Simulation summary

compound & space group & system & measured & method & remark & volume [Å^3/atom] \\
\hline
TiSi & P2_13, #198 & - & - & DFT-r2SCAN & - & 15.2 \\
BaLi2Ga & R-3m, #166 & - & - & vdW-DF-C09 & - & 26.1 \\
Na2PbI4 & P2/m, #10 & - & - & DFT-r2SCAN & - & 39.1 \\
Sr2SbTaO6 & Fm-3m, #225 & at p = 6 GPa & - & PET-OMAD-S (machine-learned potential) & - & 14.1 \\
PuRhGa & P-62m, #189 & - & - & DFT-r2SCAN & not the ground state & 19.1 \\
Cr5B3 & I4/mcm, #140 & biaxial ε∥ = +1.5%, (001) plane & unstrained Cr5B3 (I4/mcm): volume = 9.91 Å³/atom (diffraction) & DFT-PBEsol & - & 9.1 \\
BaLuP2O8 & P-3m1, #164 & at p = 8 GPa & - & DFT-r2SCAN & - & 14.3 \\
CrN & I4/mmm, #139 & biaxial ε∥ = +2%, (110) plane & unstrained CrN (Fm-3m): volume = 8.92 Å³/atom (diffraction) & PET-OMat-S (machine-learned potential) & - & 9.2 \\
FeGaAl & I4mm & at 8 GPa & - & DFT-HSE06 & - & 11.9 \\
Lu2OS2 & P2_1/c, #14 & - & - & DFT-HSE06 & - & 18.4 \\
Mg2C3 & C2/m, #12 & - & - & HISS & - & 10.7 \\
Ru2Co2Cu & I4mm, #107 & - & - & DFT-PBEsol & - & 11.7 \\
CsSn2Br5 & I4/mcm, #140 & ε_[110] = +3%, uniaxial & unstrained CsSn2Br5 (I4/mcm): volume = 34.36 Å³/atom (diffraction) & CHGNet 0.3.0 (machine-learned potential) & - & 38.8 \\
delta′-Ti2N & - & ε_[001] = +1.2%, uniaxial & unstrained Ti2N (I41/amd): volume = 12.58 Å³/atom (diffraction) & GFN1-xTB (tight binding) & - & 12.3 \\
TiO2(B) & - & - & TiO2 (P42/mnm): volume = 10.39 Å³/atom (diffraction) & DFT-HSE06 & - & 11.8 \\
BaRhSi & P2_13, #198 & biaxial ε∥ = -3%, (110) plane & - & DFT-PBEsol & - & 23.2 \\
Hg7STe6 & I-4m2, #119 & - & - & Stillinger-Weber (force field) & - & 32.3 \\
LiBi & P4/mmm, #123 & - & - & DFT-r2SCAN & - & 23.6 \\
Y2Zr2S7 & Fd-3m, #227 & - & - & MS0 & - & 23.7 \\
HfTiAg3 & P4mm & - & - & PET-OMat-S (machine-learned potential) & - & 18.2 \\
CdHgZn2S4 & I-42m, #121 & ε_[001] = +1%, uniaxial & - & DFT-r2SCAN & - & 22.5 \\
SrAg6As2 & P4/mmm & at 6 GPa & - & OFR2 & - & 18.3 \\
Sc2Te3 & Fddd, #70 & - & volume = 29.41 Å³/atom (298 K, diffraction) & DFT-PBEsol & - & 28.6 \\
CdCl2 & R-3m & - & volume = 24.94 Å³/atom (diffraction) & rev-vdW-DF2 & - & 24.9 \\
Pd4Ag & R-3m & +2% uniaxial strain along [11-20] & - & DFT-r2SCAN & - & 15.5 \\
IrPtCo3Al5 & P4mm, #99 & - & - & DFT-r2SCAN & - & 12.4 \\
HfNbCoSi2 & I-4m2 & - & - & DFT-r2SCAN & - & 15.5 \\
C12H4I4O2S4 & P-1 & - & volume = 17.76 Å³/atom (300 K, diffraction) & optPBE-vdW & - & 17.7 \\
TaRhCu2Ni2 & Imm2, #44 & - & - & DFT-PBEsol & - & 12.1 \\
Li4Au3Sb & I4/mmm, #139 & - & - & DFT-r2SCAN & - & 16.1 \\
RhCd3Cu4 & I4/mmm, #139 & - & - & HISS & - & 15.2 \\
Hf3Zr2CrN6 & P2/m, #10 & - & - & PET-OMat-S (machine-learned potential) & - & 11.4 \\